Simulation summary

When rhombohedral ordered ZnSn₀.₅Ge₀.₅O₃ (space group R3, rhombohedral) (pressure: 4 GPa) is calculated with DFT (PBEsol), the length of lattice vector a is 5.130 Å, the lattice constant c is 13.68 Å, the density ρ is 6.679 g/cc, the average distance from each atom to its closest neighbor is 1.939 Å and the ⟨d_NN⟩ (Zn site, 6-fold coordination) is 2.128 Å. We ran PBE+U on cubic VAgKF₆ (space group F4̄3m, cubic) (keeping the KNaVF₆ lattice) and found that its net magnetic moment μ is 0.1 Bohr magnetons per atom. We ran r²SCAN+D3(BJ) on trigonal ordered Hf₀.₅Zr₀.₅SeTe (space group P3̄m1, trigonal) (biaxial ε_∥ = -1.5%, (0001) plane) and found that its mean atomic volume is 27 A^3/atom. We ran PET-OMAD-S (machine-learned potential) on wurtzite SiGe (space group P63mc) (+2.4% biaxial strain in the (11-20) plane, other dimensions held) (remark: without LO-TO splitting) and found that its highest phonon wavenumber at q = 0 (without LO–TO splitting) is 384 cm-1. Measurements on Si0.5Ge0.5 (diamond-type random alloy, Fd-3m) find a highest zone-centre phonon of 490 cm⁻¹ (film, 300 K, Raman scattering). We ran DFT (PBEsol) on BiGa2N3 (space group Imm2) (remark: without LO-TO splitting) and found that its highest phonon wavenumber at q = 0 (without LO–TO splitting) is 660 cm-1. We ran GW (G0W0@PBE) on stishovite (SiO2) (space group P42/mnm) and found that its calculated lowest direct band-gap energy E_dir is 7.777 eV. In experiments on it, the optical gap is 8.75 eV (single crystal, 290 K, optical absorption threshold). We ran DFT (PBE) on tetragonal AlZnLuC₂ (space group P4̄m2, tetragonal) and found that its electron effective mass m* is 0.42 m0. When monoclinic ordered PbGe₀.₅Si₀.₅O₄ (space group Pm, monoclinic) is calculated with DFT (PBEsol), the density ρ is 7.905 g/cc, the average distance from each atom to its closest neighbor is 1.930 Å, the length of lattice vector a is 4.552 Å, the unit-cell parameter b is 3.084 Å, the lattice constant c is 9.623 Å and the cell angle beta (conventional cell) is 90.47 degrees. We ran DFT (PBEsol) on trigonal Ga₄ScBN₆ (space group P3m1, trigonal) and found that its calculated E_g is 2.2 eV. When trigonal ordered Sc₀.₅Al₀.₅N (space group P3m1, trigonal) is calculated with GW (G0W0@PBE), the calculated E_g is 4.3 eV. When rhombohedral Al₄C₂Ge (space group R3m, rhombohedral) is calculated with rev-vdW-DF2, the length of lattice vector a is 3.221 Å, the lattice constant c is 34.18 Å, the density ρ is 3.319 g/cc and the average distance from each atom to its closest neighbor is 2.132 Å. When rhombohedral ordered Al₁.₅Ga₀.₅O₃ (space group R3, rhombohedral) (pressure: 12 GPa) is calculated with DFT-LDA, the calculated E_g is 5.4 eV. In the lab, Al1.5Ga0.5O3 (alloy, R-3c) shows a band gap of 7.88 eV (film, XPS energy-loss onset). We ran DFT-LDA on rhombohedral Mg₂AsI (space group R3m, rhombohedral) and found that its E_form is -0.7 eV/atom. When tetragonal ZrNbSr₂O₆ (space group P4/mmm, tetragonal) (pressure: 15 GPa) is calculated with DFT (PBE), the electronic density of states near the Fermi level (within about 0.2 eV) is 0.191 states/eV per atom. When cubic PbZrBa₂O₆ (space group Fm3̄m, cubic) (biaxial ε_∥ = -2%, (001) plane) is calculated with DFT (PBEsol) (remark: doubtful), the harmonic mean of the directional hole effective masses is 1.239 m0. We ran rev-vdW-DF2 on an ultrathin sheet of GST124 (remark: doubtful) and found that its electron affinity is 4.4 eV.